DFT results

| formula | symmetry | system | functional | remark | result | experiment |
|---|---|---|---|---|---|---|
| Sn2Hf2S7Se | #8 | - | PBEsol | - | average volume per atom 23 A^3/atom | - |
| AlGaAsP | #6 | - | PBE | - | hole effective mass (harmonic mean over directions) 0.224 m_e | - |
| Sn3ZnO4 | #107 | - | PBE+D3(BJ) | - | lattice parameter a 5.442 Å; length of lattice vector c 9.211 Å; crystallographic density D_x 5.912 g cm⁻³; nearest-neighbor distance averaged over all atoms 2.102 Å; shortest Zn nearest-neighbour distance 2.021 Å; longest Zn bond length in the first coordination shell 2.021 Å | - |
| MgCaSi | #62 | -2.25% biaxial (001) strain at constant perpendicular cell length | HSE06 | doubtful: the step to a band edge, which was taken from another method's bands, may not hold here | theoretical energy gap 0.2 eV | unstrained MgCaSi (Pnma): band gap 0.26 eV (photoemission) |
| InNaBr4 | #156 | -0.5% axial strain in the [11-20] direction | PBE+D3(BJ) | doubtful: the gap is so narrow that the bands may be crossed or inverted | theoretical smallest valence-to-conduction band gap at the same k-point 0.110 eV | - |
| Pb2CGe | #156 | - | PET-OMat-S (machine-learned potential) | - | E_f 1.0 eV/atom | - |
| Ca2MnZnO6 | P4/mmm | - | PBEsol | - | net magnetization 0.2 Bohr magnetons per atom | - |
| HfZr2TiN4 | Pmm2 | +0.75% uniaxial strain along [100] | PBE | - | longest Ti bond length in the first coordination shell 2.255 Å; mean ε_trans -0.200 % | - |
| tetragonal HfO2 | - | (001) in-plane biaxial strain of +2.25% | PET-OMAD-S (machine-learned potential) | - | elastic strain energy 18.81 meV/atom; ⟨σ_∥⟩ (tension positive) 12.02 GPa | - |
| AlBN2 | #156 | (0001) in-plane biaxial strain of -1.5% | PBE | - | elastic strain energy 6.866 meV/atom; ⟨σ_∥⟩ (tension positive) -8.538 GPa | - |
| TaVO5 | P2/m | - | PBEsol | - | average volume per atom 12 A^3/atom | TaVO5 (Pnma): volume 16.19 Å³/atom (diffraction) |
| FeMoTi2 | #10 | -2% axial strain in the [001] direction | MACE-MPA-0 (machine-learned potential) | - | average volume per atom 15 A^3/atom | - |